Crystal & Symmetry & Functional & Remark & Result & experimental value \\
\hline
In$_{4}$PAs$_{2}$Sb & Pm, no. 6 & MACE-MPA-0 (machine-learned potential) & - & VRH shear modulus G 19.47 GPa; isotropic Young's modulus in the Voigt–Reuss–Hill (VRH) scheme 51.70 GPa; Γ-point frequency of the computational cell's topmost phonon branch 281.2 1/cm; Poisson's ratio (Voigt–Reuss–Hill average) 0.328; Vickers hardness (empirical model) 2.940 GPa; isotropic aggregate V$_{P}$ 3.823 km/s & - \\
Sb2Te3 & Pnma & MACE-MPA-0+D3(BJ) (machine-learned potential) & - & VRH shear modulus G 9.33 GPa; isotropic Young's modulus in the Voigt–Reuss–Hill (VRH) scheme 24.79 GPa; Poisson's ratio (Voigt–Reuss–Hill average) 0.329 & Sb2Te3 (R-3m): shear modulus = 18 GPa (polycrystal, 300 K, resonant ultrasound), Young's modulus = 45 GPa (polycrystal, 300 K, resonant ultrasound) \\
Nb$_{4}$P$_{4}$SeS$_{3}$ & C2, no. 5 & PET-MAD-S 1.6 (machine-learned potential) & - & VRH shear modulus G 67.05 GPa; isotropic Young's modulus in the Voigt–Reuss–Hill (VRH) scheme 171.9 GPa; Γ-point frequency of the computational cell's topmost phonon branch 372.5 1/cm; excess enthalpy over a mechanical mixture of Immm NbPSe and Immm NbPS 7.891 meV atom⁻¹; Poisson's ratio (Voigt–Reuss–Hill average) 0.282; isotropic aggregate V$_{P}$ 6.279 km/s & - \\
In$_{2}$GaSb$_{3}$ & Imm2, no. 44 & PW91 & doubtful & VRH shear modulus G 21.65 GPa; isotropic Young's modulus in the Voigt–Reuss–Hill (VRH) scheme 55.04 GPa; Poisson's ratio (Voigt–Reuss–Hill average) 0.271; Vickers hardness (empirical model) 3.270 GPa; isotropic aggregate V$_{P}$ 3.602 km/s; speed of sound (shear waves, polycrystal) 2.019 km/s & - \\
InAlSe$_{3}$ & R3c, no. 161 & PBEsol & - & VRH shear modulus G 28.77 GPa; isotropic Young's modulus in the Voigt–Reuss–Hill (VRH) scheme 76.08 GPa; elastic constant C$_{11}$ 120.1 GPa; elastic constant C$_{12}$ 59.93 GPa; elastic constant C$_{13}$ 43.33 GPa & - \\
kesterite Ag$_{2}$ZnSiSe$_{4}$ & - & PBE & - & VRH shear modulus G 17.32 GPa; isotropic Young's modulus in the Voigt–Reuss–Hill (VRH) scheme 46.72 GPa; elastic constant C$_{11}$ 69.86 GPa; elastic constant C$_{12}$ 44.11 GPa; elastic constant C$_{13}$ 43.66 GPa & - \\
Zn$_{2}$GeSiN$_{4}$ & Pc, no. 7 & MACE-MPA-0 (machine-learned potential) & - & VRH shear modulus G 100.8 GPa; isotropic Young's modulus in the Voigt–Reuss–Hill (VRH) scheme 254.9 GPa; Poisson's ratio (Voigt–Reuss–Hill average) 0.264 & - \\
Ta$_{5}$NbN$_{3}$ & Cm, no. 8 & PET-MAD-S 1.6 (machine-learned potential) & - & VRH shear modulus G 110.3 GPa; isotropic Young's modulus in the Voigt–Reuss–Hill (VRH) scheme 286.9 GPa; Γ-point frequency of the computational cell's topmost phonon branch 594.9 1/cm; excess enthalpy over a mechanical mixture of P-31m Nb$_{2}$N and P-31m Ta$_{2}$N -6.277 meV atom⁻¹ & - \\
ordered Sn$_{0.1875}$Si$_{0.1875}$Ge$_{0.625}$ & Imm2, no. 44 & PET-OMat-S (machine-learned potential) & - & VRH shear modulus G 37.02 GPa; isotropic Young's modulus in the Voigt–Reuss–Hill (VRH) scheme 90.35 GPa; Γ-point frequency of the computational cell's topmost phonon branch 370.4 1/cm; excess enthalpy over a mechanical mixture of Amm2 Sn$_{3}$Ge$_{5}$ and Amm2 Si$_{3}$Ge$_{5}$ 14.85 meV atom⁻¹ & - \\
La$_{8}$O$_{4}$Se$_{3}$S$_{5}$ & P1, no. 1 & MACE-MPA-0 (machine-learned potential) & - & VRH shear modulus G 30.24 GPa; isotropic Young's modulus in the Voigt–Reuss–Hill (VRH) scheme 79.23 GPa; Γ-point frequency of the computational cell's topmost phonon branch 387.6 1/cm; excess enthalpy over a mechanical mixture of P21/c La$_{2}$OSe$_{2}$ and P21/c La$_{2}$OS$_{2}$ 6.774 meV atom⁻¹; Poisson's ratio (Voigt–Reuss–Hill average) 0.310; isotropic aggregate V$_{P}$ 4.445 km/s & - \\
Mg4Ge2SnSiN8 & P1 & MACE-MPA-0 (machine-learned potential) & - & VRH shear modulus G 77.30 GPa; isotropic Young's modulus in the Voigt–Reuss–Hill (VRH) scheme 196.9 GPa; Γ-point frequency of the computational cell's topmost phonon branch 756.8 1/cm; excess enthalpy over a mechanical mixture of Pc Mg$_{2}$GeSiN$_{4}$ and Pc Mg$_{2}$GeSnN$_{4}$ -1.016 meV atom⁻¹ & - \\
ScInGaN$_{3}$ & P3m1, no. 156 & PET-OMat-S+D3(BJ) (machine-learned potential) & - & VRH shear modulus G 96.29 GPa; isotropic Young's modulus in the Voigt–Reuss–Hill (VRH) scheme 247.7 GPa; elastic constant C$_{11}$ 347.2 GPa; elastic constant C$_{12}$ 143.7 GPa; elastic constant C$_{13}$ 98.77 GPa; elastic constant C$_{33}$ 363.1 GPa & - \\
Ba$_{3}$Sr$_{3}$P$_{4}$O$_{16}$ & C2/m, no. 12 & SevenNet-0+D3(BJ) (machine-learned potential) & - & VRH shear modulus G 35.50 GPa; isotropic Young's modulus in the Voigt–Reuss–Hill (VRH) scheme 92.51 GPa & - \\
ordered Ba$_{0.25}$Sr$_{0.75}$F$_{2}$ & C2/m, no. 12 & SevenNet-l3i5+D3(BJ) (machine-learned potential) & - & VRH shear modulus G 29.78 GPa; isotropic Young's modulus in the Voigt–Reuss–Hill (VRH) scheme 78.11 GPa; Poisson's ratio (Voigt–Reuss–Hill average) 0.311 & - \\
LiTlGe & P6$_{3}$mc, no. 186 & MACE-MPA-0 (machine-learned potential) & - & VRH shear modulus G 4.57 GPa; isotropic Young's modulus in the Voigt–Reuss–Hill (VRH) scheme 13.06 GPa; elastic constant C$_{11}$ 42.00 GPa; elastic constant C$_{12}$ 36.18 GPa; elastic constant C$_{13}$ 24.44 GPa; elastic constant C$_{33}$ 32.87 GPa & - \\
W$_{2}$MoS$_{4}$Se$_{2}$ & Cm, no. 8 & PET-OMat-S+D3(BJ) (machine-learned potential) & - & VRH shear modulus G 36.44 GPa; isotropic Young's modulus in the Voigt–Reuss–Hill (VRH) scheme 89.77 GPa; Poisson's ratio (Voigt–Reuss–Hill average) 0.232 & - \\
CdHgSTe & R3m, no. 160 & PET-OMat-S (machine-learned potential) & - & VRH shear modulus G 10.29 GPa; isotropic Young's modulus in the Voigt–Reuss–Hill (VRH) scheme 28.32 GPa; elastic constant C$_{11}$ 56.83 GPa; elastic constant C$_{12}$ 27.49 GPa; elastic constant C$_{13}$ 25.76 GPa; elastic constant C$_{33}$ 70.13 GPa & - \\
Hf$_{3}$Rh$_{3}$Si$_{2}$Ge & P-6, no. 174 & MACE-MPA-0 (machine-learned potential) & - & VRH shear modulus G 83.02 GPa; isotropic Young's modulus in the Voigt–Reuss–Hill (VRH) scheme 217.3 GPa; Γ-point frequency of the computational cell's topmost phonon branch 335.0 1/cm; Poisson's ratio (Voigt–Reuss–Hill average) 0.309; isotropic aggregate V$_{P}$ 5.195 km/s; speed of sound (shear waves, polycrystal) 2.732 km/s & - \\
Ce$_{2}$NAs & R-3m, no. 166 & PET-OMat-S (machine-learned potential) & - & VRH shear modulus G 48.58 GPa; isotropic Young's modulus in the Voigt–Reuss–Hill (VRH) scheme 124.8 GPa; elastic constant C$_{11}$ 148.6 GPa; elastic constant C$_{12}$ 63.83 GPa; elastic constant C$_{13}$ 72.45 GPa; elastic constant C$_{33}$ 156.7 GPa & - \\
Li$_{6}$CdCl$_{8}$ & Fm-3m, no. 225 & PBEsol+D3(BJ) & - & VRH shear modulus G 24.70 GPa; isotropic Young's modulus in the Voigt–Reuss–Hill (VRH) scheme 60.26 GPa; elastic constant C$_{11}$ 71.90 GPa; elastic constant C$_{12}$ 17.84 GPa; elastic constant C$_{44}$ 23.25 GPa; Γ-point frequency of the computational cell's topmost phonon branch 435.3 1/cm & - \\
Ta3Pb3Se4S2 & P321 & PET-OMat-S (machine-learned potential) & - & VRH shear modulus G 19.18 GPa; isotropic Young's modulus in the Voigt–Reuss–Hill (VRH) scheme 51.94 GPa; Γ-point frequency of the computational cell's topmost phonon branch 360.5 1/cm; excess enthalpy over a mechanical mixture of P-6m2 TaPbSe$_{2}$ and P-6m2 TaPbS$_{2}$ -0.106 meV atom⁻¹ & - \\
NbWS$_{3}$Se & P3m1, no. 156 & PBE+D3(BJ) & - & VRH shear modulus G 36.66 GPa; isotropic Young's modulus in the Voigt–Reuss–Hill (VRH) scheme 91.25 GPa; elastic constant C$_{11}$ 202.6 GPa; elastic constant C$_{12}$ 52.36 GPa; elastic constant C$_{13}$ 9.61 GPa; elastic constant C$_{33}$ 71.48 GPa & - \\
Sb$_{2}$STe$_{2}$ & C2/m, no. 12 & PBE & - & VRH shear modulus G 10.07 GPa; isotropic Young's modulus in the Voigt–Reuss–Hill (VRH) scheme 24.47 GPa & - \\
Hg$_{2}$AlIn$_{3}$Te$_{8}$ & C2, no. 5 & MACE-MPA-0+D3(BJ) (machine-learned potential) & - & VRH shear modulus G 14.05 GPa; isotropic Young's modulus in the Voigt–Reuss–Hill (VRH) scheme 36.62 GPa; Γ-point frequency of the computational cell's topmost phonon branch 298.4 1/cm; excess enthalpy over a mechanical mixture of I-4 HgAl$_{2}$Te$_{4}$ and I-4 HgIn$_{2}$Te$_{4}$ 1.829 meV atom⁻¹ & - \\